compound; space group; system; theory; remark; result; measured
AgScSe2; Fd-3m; -; r2SCAN; -; "density 5.87 g/cm³; energy above competing phases 39 meV/atom; cohesive energy 4.23 eV/atom"; AgScSe2 (orthorhombic, AgErSe2 type, P212121): density 5.33 g/cm³ (X-ray density)
Ta3W2B12; R-3m; -; r2SCAN; -; bulk modulus 318 GPa; -
Sc3Te2S2; C2/m; -; r2SCAN; -; calculated band gap 0.00 eV; -
Nd3In2Al3O12; Ia-3d; -; r2SCAN; -; volume 12.8 Å³ per atom; -
Zr2CN; P63/mmc; (10-12) surface plane; r2SCAN; -; work function 3.34 eV; -
V2O3F2; C2/m; -; r2SCAN+U+rVV10; -; "density 3.95 g/cm³; energy above competing phases 126 meV/atom"; -
CsKSn2O3; R-3m; -; r2SCAN+rVV10; -; "density 4.60 g/cm³; cohesive energy 4.07 eV/atom"; -
Na6Cu3Ti2GeO12; C2/m; -; r2SCAN+U; the magnetic order is undecided; "largest atomic moment 0.69 μB; magnetisation 0.14 T; lead of parallel spins over the best other order 0.0 meV per magnetic atom"; -
B2 ScRu; Pm-3m; -; r2SCAN; -; "shear modulus 59 GPa; Young's modulus 156 GPa"; Young's modulus 155 GPa (B2)
Zn3SeS2; Cmc21; bands: hse06, direction: fastest, kelvin: 300, field: 100, length: 50; ensemble Monte Carlo (on r2SCAN's valleys corrected by HSE06); -; "maximum drift velocity of electrons 1.86 10⁷ cm/s; field at which electrons reach 90% of their maximum velocity 40 kV/cm; field at the electrons' peak velocity 52 kV/cm; fall of the electrons' velocity between the field of its maximum and twice that field 32 %; drift velocity of electrons at 100 kV/cm 1.28 10⁷ cm/s; mean energy of electrons at 100 kV/cm 0.885 eV"; -
Ba4CaTiNb2O12; R-3m; -; r2SCAN; -; formation energy -3.28 eV per atom; -
Pr4Sn3Sb8; C2/m; without spin polarization; r2SCAN; -; formation energy -0.78 eV per atom; -
CoZnInGa; P42nm; -; r2SCAN; -; volume 17.0 Å³ per atom; -
alpha-YC2; -; -; r2SCAN; -; volume 13.9 Å³ per atom; volume 13.95 Å³/atom (diffraction)
Cd2PI; P212121; -; r2SCAN; -; bulk modulus 18 GPa; -
Na7SrMgPd; P4mm; -; r2SCAN; -; "ratio of the second-greatest to the greatest of the three principal plasma energies 1; share of sunlight that a flat surface absorbs 14 %; transmittance of daylight through a film 10 nm thick 70 %; plasmonic quality −ε1/ε2 at 633 nm 3.33; reflectance at 633 nm 84 %; contrast of the reflectance between polarisations at 633 nm 5 points"; -
YCoB4; Pbam; -; r2SCAN; -; volume 9.5 Å³ per atom; -
BaMgGe; P4/nmm; -; r2SCAN; -; "density 4.48 g/cm³; energy above competing phases -100 meV/atom; states at Fermi level 0.08 per eV per atom"; density 4.56 g/cm³ (anti-PbFCl type, from cell volume, X-ray)
ErHS; P-6m2; temperature: 300, grain: 20, mass of: S, mass: 79.0; Boltzmann equation in the hybrid HSE06, with S's mass set to 79; -; "share of the lattice thermal conductivity that is tunnelling between modes at 300 K by the Boltzmann equation in HSE06, with one element's mass changed 0.07 %; share of the heat-carrying phonons' scattering that is by four-phonon collisions at 300 K by the Boltzmann equation in HSE06, with one element's mass changed 11.0 %; free path beyond which half of the heat is carried at 300 K by the Boltzmann equation in HSE06, with one element's mass changed 74.6 nm; lattice thermal conductivity along a at 300 K by the Boltzmann equation in HSE06, with one element's mass changed 29.27 W/(m K); lattice thermal conductivity along b at 300 K by the Boltzmann equation in HSE06, with one element's mass changed 29.27 W/(m K); lattice thermal conductivity along c at 300 K by the Boltzmann equation in HSE06, with one element's mass changed 22.56 W/(m K)"; -
stishovite (SiO2); P42/mnm; carriers: electrons; a model fitted to full electron-phonon transport (PBEsol, on bands fitted to HSE06's); -; best power factor with electrons, as a mean over directions, by a model fitted to full matrix elements 13 μW/(cm K²); -
AgCuIn2S4; Pc; bands: hse06, direction: fastest, kelvin: 300, field: 100, length: 50; ensemble Monte Carlo (on r2SCAN's valleys corrected by HSE06); -; "mean velocity of electrons over their first 50 nm at 100 kV/cm 3.35 10⁷ cm/s; electron mobility along the field by Monte Carlo 1300 cm²/(V s)"; -
Sr3YO4; I4/mmm; (1 0 5) surface plane; r2SCAN; -; work function 2.90 eV; -
Cs4B6Bi5Sb6; R3; -; HSE06; -; formation energy -0.18 eV per atom; -
Ti3Se4; P63/m; -; r2SCAN; -; "shear modulus 41 GPa; Young's modulus 99 GPa"; -
AgCuVO4; Pnma; temperature: 300; Boltzmann equation in PET-MAD, on a structure that the potential relaxed and DFT didn't; -; "share of the lattice thermal conductivity that is tunnelling between modes at 300 K by the Boltzmann equation in a learned potential 30.60 %; share of the heat-carrying phonons' scattering that is by four-phonon collisions at 300 K by the Boltzmann equation in a learned potential 15.8 %; free path beyond which half of the heat is carried at 300 K by the Boltzmann equation in a learned potential 5.9 nm; lattice thermal conductivity along a at 300 K by the Boltzmann equation in a learned potential 1.32 W/(m K); lattice thermal conductivity along b at 300 K by the Boltzmann equation in a learned potential 1.76 W/(m K); lattice thermal conductivity along c at 300 K by the Boltzmann equation in a learned potential 1.34 W/(m K)"; -
ordered Mg0.375Cd0.625Sb; P1; -; r2SCAN+rVV10; -; bulk modulus 47 GPa; -
LiBiS2; Fd-3m; (110) surface; r2SCAN; -; surface energy 0.39 J/m²; -
GdSbSiO6; P312; -; r2SCAN; the magnetic order is undecided; "largest atomic moment 6.88 μB; magnetisation 0.77 T; lead of parallel spins over the best other order 0.0 meV per magnetic atom"; -
Sc3GaB; Pm-3m; (2 1 0) surface plane; PBEsol; -; surface energy 1.46 J/m²; -
Sr2Br3F13; P-1; (1 1 -2) surface plane; r2SCAN; -; ionization potential 7.88 eV; -
Ir2PtInSn2; Amm2; -; r2SCAN; -; calculated band gap 0.00 eV; -
AlWOF5; I4/m; temperature: 300; r2SCAN+U; without scattering by spins; "lattice thermal conductivity in its best direction at 300 K by the Boltzmann equation in r2SCAN+U 9.59 W/(m K); mean lattice thermal conductivity with one isotope of each element at 300 K by the Boltzmann equation in r2SCAN+U 8.37 W/(m K); lattice thermal conductivity along a at 300 K by the Boltzmann equation in r2SCAN+U 7.72 W/(m K); lattice thermal conductivity along b at 300 K by the Boltzmann equation in r2SCAN+U 7.72 W/(m K); lattice thermal conductivity along c at 300 K by the Boltzmann equation in r2SCAN+U 9.59 W/(m K)"; -